{"formula": "GaAl3P2As2", "sg": "P3m1", "case": "neutral As-on-P antisite (next to 4 Al), 32-atom cell", "xc": "DSH", "theoretical widest gap near the Fermi level [eV]": 2.269, "theoretical gap between filled and empty levels [eV]": 2.269}
{"formula": "ZnGa₂SSe₃", "sg": "P1, no. 1", "case": "neutral interstitial Ga (Gaᵢ), 35-atom cell, from the pure elements", "xc": "DFT-PBEsol", "formation energy [eV]": 2.4}
{"formula": "MgFe2", "sg": "P63/mmc", "case": "(10-10) surface, 4.1 Å film", "xc": "HSE12", "remark": "doubtful: it includes the strain energy of another functional's geometry", "surface energy [J/m2]": 1.2}
{"formula": "Mg₅In", "sg": "Amm2, no. 38", "xc": "r2SCAN+SOC", "density of states within about 0.2 eV of the Fermi level [states/eV per atom]": 0.369}
{"formula": "(112̄0)-oriented Al₂B₂P₃As surface", "sg": "P3m1, no. 156", "case": "8.8 Å film", "xc": "DFT (r2SCAN)", "surface energy [J/m2]": 0.3}
{"formula": "TiMo₃S₂Se₆", "sg": "P3m1, no. 156", "case": "neutral S vacancy (V_{S}) (site 2 of 2), 48-atom cell, from the pure elements", "xc": "rVV10", "formation energy [eV]": 3.4}
{"formula": "(110)-oriented CuAl₄ surface", "sg": "I4/mmm, no. 139", "case": "8.0 Å film", "xc": "r2SCAN+rVV10", "remark": "doubtful: it includes the strain energy of another functional's geometry", "surface energy [J/m2]": 1.3}
{"formula": "CsSrSbBr₆", "sg": "P312, no. 149", "case": "neutral Sb on the Br site (Sb_{Br}), 27-atom cell", "xc": "SOGGA", "remark": "doubtful", "theoretical widest gap near the Fermi level [eV]": 1.186}
{"formula": "(100)-oriented ScHfIr₂ surface", "sg": "I4/mmm, no. 139", "case": "4.4 Å film", "xc": "DFT-PBEsol", "density of states within about 0.2 eV of the Fermi level [states/eV per atom]": 0.628}
{"formula": "GaAl₅P₃As₃", "sg": "Pmm2, no. 25", "case": "neutral P on the Al site (P_{Al}) (site 5 of 5), 24-atom cell, from the pure elements", "xc": "PET-OMAD-S (machine-learned potential)", "formation energy [eV]": 2.4}
{"formula": "A15 V₃Pd", "sg": "Pm3̄n, no. 223", "case": "Ti on the vanadium site (Ti_{V}), 1 in 24", "xc": "DFT (r2SCAN)", "density of states within about 0.4 eV of the Fermi level [states/eV per atom]": 1.233}
{"formula": "FeCoNi", "sg": "P4/mmm, no. 123", "xc": "MEAM (force field)", "shear modulus (Hill average) [GPa]": 73.68, "Young's modulus (Hill average) [GPa]": 196.5, "elastic constant C11 [GPa]": 355.1, "elastic constant C12 [GPa]": 85.64, "elastic constant C13 [GPa]": 148.0, "elastic constant C33 [GPa]": 294.6, "expt.": "FeCoNi (alloy, Fm-3m): Young's modulus 174 GPa (isotropic average from single-crystal sound velocities); FeCoNi (Fm-3m): shear modulus 60 GPa (polycrystal)"}
{"formula": "In₆GaTe₆Se", "sg": "Cm, no. 8", "case": "neutral Te vacancy (V_{Te}) (site 4 of 6), 42-atom cell", "xc": "DFT-PBEsol", "density of states within about 0.4 eV of the Fermi level [states/eV per atom]": 0.372}
{"formula": "(112̄0)-oriented Ru₂PtAg surface", "sg": "R3m, no. 160", "case": "8.1 Å film", "xc": "DFT (r2SCAN)", "surface energy [J/m2]": 2.2}
{"formula": "CrNbCN", "sg": "R3m, no. 160", "case": "neutral N on the C site (N_{C}), 28-atom cell", "xc": "PBEsol+DMFT", "largest lasting moment of a d shell in the paramagnet [μB]": 1.974, "largest instantaneous moment of a d shell [μB]": 2.552}
{"formula": "ScPdGa₅", "sg": "P4/mmm, no. 123", "case": "neutral Pd vacancy (V_{Pd}), 28-atom cell, from the pure elements", "xc": "hybrid DFT (HSE06)", "remark": "doubtful: it includes the strain energy of another functional's geometry", "formation energy [eV]": 2.0}
{"formula": "Ti₃MoS₄Se₂Te₂", "sg": "Cm, no. 8", "xc": "r2SCAN+D3(BJ)", "formation energy [eV/atom]": -1.0}
{"formula": "BaN3Cl", "sg": "P21/m", "case": "(010) surface, 6.7 Å film", "xc": "HISS", "theoretical smallest direct gap [eV]": 5.826}
{"formula": "Mo6CoPt", "sg": "P4/mmm", "case": "neutral C interstitial, 32-atom cell, from the pure elements", "xc": "DFT-PBEsol", "formation energy [eV]": -0.7}
{"formula": "VPt₄Pd₂", "sg": "C2/m, no. 12", "case": "neutral vanadium on the Pd site, 28-atom cell, from the pure elements", "xc": "hybrid DFT (HSE06)", "remark": "doubtful: it includes the strain energy of another functional's geometry", "formation energy [eV]": -1.0}
{"formula": "Ag₅Al", "case": "(112̄0)-oriented film, about 9 Å thick ({110} on the underlying cubic axes), with Pd for the outermost Ag", "xc": "DFT (r2SCAN)", "density of states within about 0.2 eV of the Fermi level [states/eV per atom]": 0.359}
{"formula": "Ba₂TiRuO₆", "sg": "I4/mmm, no. 139", "xc": "DFT (r2SCAN)", "lattice constant a [Å]": 5.652, "lattice constant c [Å]": 7.997}
{"formula": "Ga₂Te₅ (digallium pentatelluride)", "sg": "I4/m, no. 87", "case": "Mn on the Te site (Mn_{Te}) (4-fold site), 1 in 20", "xc": "DFT-PBEsol", "net spin moment of the cell [μB]": 5, "largest spin moment on one atom [μB]": 4.437}
{"formula": "(112̄0)-oriented Fe₅Si surface", "sg": "P3̄m1, no. 164", "case": "5.9 Å film", "xc": "hybrid DFT (HSE06)", "remark": "doubtful: it includes the strain energy of another functional's geometry", "surface energy [J/m2]": 1.9}